Computed values

Calculations on HfPtSi in F-43m with GGA-PBEsol yield a bulk modulus B of 177 GPa.

Calculations on B2 TiRu in Pm-3m with GGA-PBEsol yield a density of states within about 0.4 eV of the Fermi energy of 0.289 states/eV per atom, a VRH shear modulus G of 116.7 GPa, a Young's modulus (Voigt–Reuss–Hill average) of 300.4 GPa, a C11 of 450.5 GPa, a C12 of 126.5 GPa and a C44 of 93.54 GPa.

Calculations on CdTe (cadmium telluride) with GGA-PBE yield a CBM effective mass of 0.06 mₑ. In experiments on it, the electron mass is 0.1 m_e (298 K).

With SCAN, we obtain for half-Heusler titanium nickel tin in F-43m, #216 a formation energy from the elements of -0.68 eV atom⁻¹.

Calculations on CdCl2-type cadmium bromide in R-3m, #166 (at 1 GPa) with PBE+D3(BJ) (remark: doubtful) yield a c-axis lattice thermal conductivity at 300 K of 1.075 W/m·K.

Calculations on baddeleyite-type titanium dioxide in P2<sub>1</sub>/c, #14 with GGA-PBEsol yield an average nearest-neighbor distance at the 7-coordinate Ti site of 2.018 Å.

With r²SCAN, we obtain for rock-salt SnSb in Fm-3m an electrical resistivity at 300 K of 10.8 μΩ·cm. In the lab, SnSb (phase not stated) shows a resistivity of 28.4 μΩ cm (298 K).

With GGA-PBEsol, we obtain for B2 RuGa in Pm-3m (+2% biaxial strain in the (110) plane, other dimensions held) an electrical resistivity at 300 K of 14.9 μΩ·cm.

With GGA-PBEsol, we obtain for RuO2 in P42/mnm (+1.5% biaxial strain in the (001) plane) an average volume per atom of 10.5 A^3/atom. In experiments on unstrained RuO2 (P42/mnm), the volume is 10.46 Å³/atom (diffraction).

Calculations on Na<sub>2</sub>HgS<sub>2</sub> in I4/mmm, #139 with GGA-PBE yield a formation energy from the elements of -0.80 eV atom⁻¹.

Calculations on NbRu<sub>2</sub>Al in P4/mmm, #123 with WC yield a density of states within about 0.2 eV of the Fermi energy of 0.315 states/eV per atom and an average v<sub>F</sub> of 4.382 10⁵ m/s.

With LDA, we obtain for zinc-blende beryllium selenide in F-43m, #216 an average volume per atom of 16.5 A^3/atom.

Calculations on PtIn2 in Fm-3m with GGA-PBE yield an average volume per atom of 22.3 A^3/atom. In the lab, it shows a volume of 21.48 Å³/atom (diffraction).

With HSE06@PBE, we obtain for Na<sub>2</sub>Te (sodium telluride) in Fm-3m, #225 (at 3 GPa) a calculated bandgap energy of 3.21 eV.

With GW (G₀W₀@PBE), we obtain for ZnTe (zinc telluride) (at 1 GPa) a calculated lowest direct bandgap of 2.379 eV. Measurements on ZnTe (F-43m) at ambient pressure find a band gap of 2.3 eV (bulk).

Calculations on CaPb in P4/mmm, #123 with PET-OMAD-S (machine-learned potential) yield an average volume per atom of 28.6 A^3/atom.

Calculations on Na<sub>2</sub>O (sodium oxide) in Fm-3m, #225 with GGA-PBE yield a calculated lowest direct bandgap of 1.883 eV.

With GGA-PBEsol, we obtain for hexagonal close-packed lutetium (at 1 GPa) a density of states within about 0.2 eV of the Fermi energy of 1.556 states/eV per atom, an average v<sub>F</sub> of 3.421 10⁵ m/s, a VRH shear modulus G of 37.10 GPa, a Young's modulus (Voigt–Reuss–Hill average) of 90.70 GPa, a C11 of 105.3 GPa and a C12 of 32.50 GPa. Measurements on Lu (P63/mmc) at ambient pressure find a shear modulus of 27.1 GPa. Measurements on Lu (hcp, P63/mmc) at ambient pressure find a Young's modulus of 68.6 GPa (300 K), a C11 of 88.06 GPa (single crystal, 198 K) and a C12 of 32 GPa (single crystal, 300 K, adiabatic).

With GGA-PBEsol, we obtain for ordered Zr<sub>0.5</sub>Hf<sub>0.5</sub>C in P4/mmm, #123 an electrical resistivity at 300 K of 15.7 μΩ·cm.

With GGA-PBEsol, we obtain for alpha-germanium telluride in R3m, #160 (+1% biaxial strain in the (11-20) plane) a polycrystalline P-wave velocity of 3.604 km/s, a speed of sound (shear waves, polycrystal) of 2.220 km/s and a Debye characteristic temperature from elastic data of 244.4 K. Measurements on unstrained GeTe (R3m) find a longitudinal speed of sound of 3.3 km/s (polycrystal, resonant ultrasound spectroscopy) and a Debye temperature of 166 K (calorimetric, low-temperature limit). Measurements on unstrained GeTe (rhombohedral, R3m) find a transverse speed of sound of 1.959 km/s (ceramic, 300 K, ultrasonic flaw detector).

Calculations on GaAl<sub>2</sub>As<sub>3</sub> in I-4m2, #119 with PET-MAD-S 1.6 (machine-learned potential) yield an average volume per atom of 22.9 A^3/atom.

With GGA-PBEsol, we obtain for NaYS2 in R-3m a bulk modulus B of 49 GPa.

Calculations on B<sub>2</sub>NAs in P-4m2, #115 with HSE yield a calculated bandgap energy of 0.77 eV.

With GGA-PBEsol, we obtain for TiTaSi<sub>2</sub> in P4/mmm, #123 a density of states within about 0.2 eV of the Fermi energy of 0.584 states/eV per atom, an average v<sub>F</sub> of 4.160 10⁵ m/s, a VRH shear modulus G of 49.67 GPa, a Young's modulus (Voigt–Reuss–Hill average) of 133.9 GPa, a C11 of 215.4 GPa and a C12 of 178.6 GPa.